First-principles data

InTe (Pnnm) by DFT (PBE) => heat of formation -0.3 eV atom⁻¹; vs expt.: InTe (I4/mcm): formation enthalpy = -71.2 kJ/mol (298.15 K, direct synthesis in a calorimetric bomb)
K8SnSi3O12 (Pm) by DFT (r2SCAN) (remark: doubtful) => heat of formation -2.3 eV atom⁻¹
1T-PtSe2 (P-3m1) by DFT (PBE) (remark: doubtful: it includes the strain energy of another functional's geometry) => heat of formation -0.4 eV atom⁻¹
GeSeS (Cc) by optB88-vdW (remark: doubtful: it includes the strain energy of another functional's geometry) => heat of formation -0.3 eV atom⁻¹
Ti3SnSe8 (P-3m1) by PBE+D3(BJ) => heat of formation -0.9 eV atom⁻¹
W4S3Se2Te3 (Pm) by vdW-DF-C09 => heat of formation -0.4 eV atom⁻¹
CuSnO2 (P4mm), 2D slab, 1 layer by DFT-LDA => heat of formation -0.9 eV atom⁻¹
As2Se3 (C2/m) by r2SCAN+rVV10 (remark: doubtful: it includes the strain energy of another functional's geometry) => heat of formation -0.1 eV atom⁻¹; vs expt.: As2Se3 (phase not stated): formation enthalpy = -24.5 kcal/mol (298 K)
wurtzite ZnS by DFT (PBE) => heat of formation -0.8 eV atom⁻¹; vs expt.: ZnS (phase not stated): formation enthalpy = -205.18 kJ/mol (298.15 K)
InGa3O6 (R3) by MACE-MPA-0+D3(BJ) (machine-learned potential) => heat of formation -2.0 eV atom⁻¹
TaTiC2 (P4/mmm) by DFT (PBEsol) => heat of formation -0.9 eV atom⁻¹
InAl2 (P-3m1) by DFT (PBEsol) => heat of formation 0.1 eV atom⁻¹